crystal, space group, case, functional, remark, result, expt.
hexagonal NbMoCo6, #187, -, PBE, -, volume 11.7 Å³/atom, -
rhombohedral YAlO3, #167, -1.2% [0001] uniaxial strain, PBEsol, -, mean transverse strain 0.214 %, -
trigonal CdCuS2, #156, -, AM05, without LO-TO splitting, highest zone-center phonon frequency 317 cm-1, -
rhombohedral NaLuS2, #166, +2.4% [1-100]/[11-20] shear strain, PBEsol+D3, -, lowest optical phonon at the zone centre (negative if imaginary) 140.1 cm⁻¹, -
rhombohedral HfZrC2, #166, -, LDA, doubtful: it includes the strain energy of another functional's geometry, formation energy -0.96 eV/atom, -
beta-NaS, -, +1% [0001] uniaxial strain, PBE, -, mean transverse strain -0.120 %, -
orthorhombic Cu8SbAs3, #38, (010) plane strained biaxially by +0.5%, r2SCAN, -, lattice constant a 3.841 Å; lattice constant b 7.656 Å; lattice constant c 11.93 Å; density 8.092 g/cm³; mean distance to the nearest neighbour 2.496 Å; shortest distance from Cu to its first shell of neighbours 2.474 Å, -
ZrPtS2Se2, -, "ultrathin sheet, strained +3.2% along both in-plane axes", HSE06@PBE, doubtful, electron affinity 5.07 eV, -
WSe2, -, "ultrathin sheet, lattice fixed to that of WS2", PBE, -, mean distance to the nearest neighbour 2.527 Å; height between the outermost atoms 3.465 Å; mean distance from the Se site to its 3 nearest neighbours 2.527 Å, -
orthorhombic Pd2In3Al, #65, -, PET-OMat-S (machine-learned potential), -, lowest optical phonon at the zone centre (negative if imaginary) 50.37 cm⁻¹, -
hexagonal diamond Si, -, (0001) plane strained biaxially by +3%, MACE-MPA-0 (machine-learned potential), -, volume 21.6 Å³/atom, "unstrained Si (Fd-3m): volume = 20.02 Å³/atom (298 K, diffraction)"
rhombohedral Zr2NiCo3, #166, -, PBE, -, formation energy -0.35 eV/atom, -